Computed values

crystal  symmetry  functional  average volume per atom [Å³/atom]  experimental value
Ca1 Co8 Fe1 Si4  I4/mcm, no. 140  DFT (r2SCAN)  12.3  -
Ba1 Se3 Zr1  Pnma, no. 62  r²SCANh  28.4  -
Cl2 Hg1 Yb1  P-3m1, no. 164  HSEsol  33.3  -
Co1 Mn1 Sn1  Cmcm, no. 63  DFT (r2SCAN)  15.5  -
Cl1 Cu1 P1  Cmcm, no. 63  r²SCAN+rVV10  19.1  -
ZrMo2O8  C2/c  DFT (r2SCAN)  13.1  volume 13.00 Å³/atom (diffraction)
Zn3Co2MnO6  Pm  r²SCAN+U  12.1  -
Hf1 Nb2 S2  I4mm, no. 107  MS2  17.9  -